[DFT-PBEsol] Hg4SrAs2 in R-3m: volume = 24.4 Å³/atom
[PET-OMAD-S (machine-learned potential)] Ta3W3Au2 in R-3, 2 + 2 superlattice: volume = 16.6 Å³/atom
[DFT-PBEsol] Co4Ni4N in I4/mmm, 1 + 1 superlattice: volume = 9.9 Å³/atom
[SevenNet-0 (machine-learned potential)] KScO2 in P63/mmc: volume = 14.1 Å³/atom
[DFT (r2SCAN)] WMnO4 in Cmcm (remark: not the ground state): volume = 14.1 Å³/atom [measured: WMnO4 (P2/c): volume = 11.50 Å³/atom (diffraction)]
[DFT (r2SCAN)] HfZrB in P2/m, superlattice with a 1 + 1 repeat: volume = 16.6 Å³/atom
[SevenNet-0 (machine-learned potential)] GdErB3C2 in Amm2, superlattice with a 1 + 1 repeat: volume = 12.2 Å³/atom
[DFT-PBEsol] Ti8VMo in P4/m, superlattice with a 1 + 1 repeat: volume = 16.0 Å³/atom